Q: What does DFT-HSE06 give for a slab model of the (100) surface of La<sub>2</sub>Rh<sub>2</sub>Bi (approximately 8 Å thick, indexed in the unit cell of the ordered structure)?
A: The computed band gap E<sub>g</sub> is 0.00 eV.

Q: What does sX-LDA give for the (1 1 0) LaPt surface (Fm-3m, no. 225) (12.6 Å thick film)?
A: The computed band gap E<sub>g</sub> is 0.00 eV.
Experimentally, bulk LaPt (Cmcm) has a band gap of 0 eV (a metal, no gap).

Task: estimate the DFT (LDA) result for the (100) surface of Pb2SeTe (I41/amd) (9.4 Å film).
Answer: computed band gap E<sub>g</sub> 0.53 eV
Experiment gives bulk PbSe0.5Te0.5 (alloy, Fm-3m) a band gap of 0.3 eV (300 K, optical gap).

Q: What does GW (G0W0@r2SCAN) give for a 2D slab of ordered GeSe<sub>0.5</sub>Te<sub>0.5</sub> (Pmc2<sub>1</sub>, no. 26) (1-layer)?
A: The computed band gap E<sub>g</sub> is 1.59 eV.

Q: What does HSEsol give for Li<sub>2</sub>CdGeSe<sub>3</sub>Te (Cm, no. 8)?
A: The computed band gap E<sub>g</sub> is 1.88 eV.

Task: estimate the DFT-HSE06 result for the (110) surface of La3Ni4Si2 (C2/m) (14.9 Å film).
Answer: computed band gap E<sub>g</sub> 0.00 eV

Task: estimate the HSEsol+SOC result for Ir<sub>2</sub>Sn (Pnma, no. 62).
Answer: computed band gap E<sub>g</sub> 0.00 eV

Q: What does HSEsol give for the (10-10) ordered Ba<sub>0.5</sub>Ca<sub>0.5</sub>F surface (R-3m, no. 166) (6.3 Å thick film)?
A: The computed band gap E<sub>g</sub> is 0.00 eV.

Q: What does DFT-r2SCAN give for the (100) surface of CaCo2B2N (I4/mmm) (6.9 Å film)?
A: The computed band gap E<sub>g</sub> is 0.00 eV.

Task: estimate the mBEEF result for Al2 S1 Se1 Te1 (No. 9).
Answer: computed band gap E<sub>g</sub> 3.17 eV

Q: What does HSE03 give for a 2D slab of AgCrP<sub>2</sub>S<sub>6</sub> (P2/c, no. 13) (1-layer) (remark: not the ground state)?
A: The computed band gap E<sub>g</sub> is 2.09 eV.
Experiment gives bulk AgCrP2S6 (P2/c) an optical gap of 1.32 eV (300 K, absorption onset from transmission and reflection).

Task: estimate the DFT-HSE06 result for SrCaZr<sub>2</sub>O<sub>6</sub> (Pmn2<sub>1</sub>, no. 31).
Answer: computed band gap E<sub>g</sub> 5.53 eV

Q: What does r2SCAN+SOC give for WGe2 (Fmmm)?
A: The computed band gap E<sub>g</sub> is 0.00 eV.

Task: estimate the DFT-HSE06 result for SnSi4Ge4C (Cm).
Answer: computed band gap E<sub>g</sub> 0.00 eV

Q: What does PBEsol+SOC give for the (1 0 0) RuCo<sub>4</sub>Ni<sub>2</sub> surface (I4mm, no. 107) (3.8 Å thick film)?
A: The computed band gap E<sub>g</sub> is 0.00 eV.

Task: estimate the DFT-PBEsol result for Mg<sub>2</sub>YAg (Imm2, no. 44).
Answer: computed band gap E<sub>g</sub> 0.00 eV

Task: estimate the DFT-r2SCAN result for the (1 0 0) Fe<sub>5</sub>Ni<sub>7</sub> surface (C2/m, no. 12) (15.8 Å thick film).
Answer: computed band gap E<sub>g</sub> 0.00 eV

Q: What does r2SCAN+SOC give for the (1 1 0) MgInSnBi surface (P4mm, no. 99) (14.6 Å thick film)?
A: The computed band gap E<sub>g</sub> is 0.00 eV.

Q: What does DFT-HSE06 give for BaV2MoO8 (C2/m)?
A: The computed band gap E<sub>g</sub> is 0.53 eV.

Task: estimate the DFT-PBEsol result for the (10-11) V<sub>3</sub>Cr<sub>2</sub>Al<sub>2</sub> surface (R-3m, no. 166) (14.3 Å thick film) (remark: doubtful).
Answer: computed band gap E<sub>g</sub> 0.00 eV

Task: estimate the DFT-r2SCAN result for the (10-10) FrRb<sub>2</sub>Br<sub>3</sub> surface (P-3m1, no. 164) (4.3 Å thick film).
Answer: computed band gap E<sub>g</sub> 3.92 eV

Q: What does LDA (VWN) give for the (1 1 0) KNa<sub>2</sub>Sb surface (Fm-3m, no. 225) (8.2 Å thick film)?
A: The computed band gap E<sub>g</sub> is 0.15 eV.
Measurements on bulk KNa2Sb (Fm-3m) find a band gap of 1.0 eV.

Task: estimate the DFT-r2SCAN result for a slab model of the (001) surface of CaMgF<sub>4</sub> (~8 Å thick, indexed on the ordered crystal's axes, outermost F replaced by Cl).
Answer: computed band gap E<sub>g</sub> 5.81 eV

Q: What does vdW-DF-cx give for the (1 0 0) HfFeGe surface (P4/nmm, no. 129) (9.6 Å thick film)?
A: The computed band gap E<sub>g</sub> is 0.00 eV.

Task: estimate the DFT-HSE06 result for the (10-10) surface of Sc4RhPd2Ag (R-3m) (6.7 Å film).
Answer: computed band gap E<sub>g</sub> 0.00 eV

Task: estimate the DFT (LDA) result for NaCu<sub>3</sub>ZrTe<sub>2</sub>S<sub>2</sub> (Cmm2, no. 35).
Answer: computed band gap E<sub>g</sub> 1.30 eV

Task: estimate the DFT-HSE06 result for AgAu<sub>3</sub>Hg<sub>4</sub>S<sub>4</sub> (P-1, no. 2).
Answer: computed band gap E<sub>g</sub> 1.48 eV

Task: estimate the GW (G0W0@r2SCAN) result for the (110) surface of NaAlSe2 (I-42d) (4.7 Å film).
Answer: computed band gap E<sub>g</sub> 5.31 eV

Task: estimate the DFT-HSE06 result for Ca<sub>2</sub>CoO<sub>3</sub> (Immm, no. 71) (remark: doubtful).
Answer: computed band gap E<sub>g</sub> 2.42 eV

Task: estimate the DFT-HSE06 result for Ti<sub>3</sub>VRu<sub>8</sub>Ni<sub>4</sub> (I4/mmm, no. 139).
Answer: computed band gap E<sub>g</sub> 0.00 eV

Q: What does HISS give for ZrSn<sub>4</sub>S<sub>10</sub> (C2/m, no. 12)?
A: The computed band gap E<sub>g</sub> is 2.03 eV.

Q: What does HISS give for SnO<sub>2</sub> (Pnma, no. 62)?
A: The computed band gap E<sub>g</sub> is 4.29 eV.
Measurements on SnO2 (phase not stated) find a band gap of 3.5 eV (approximate value, undoped n-type).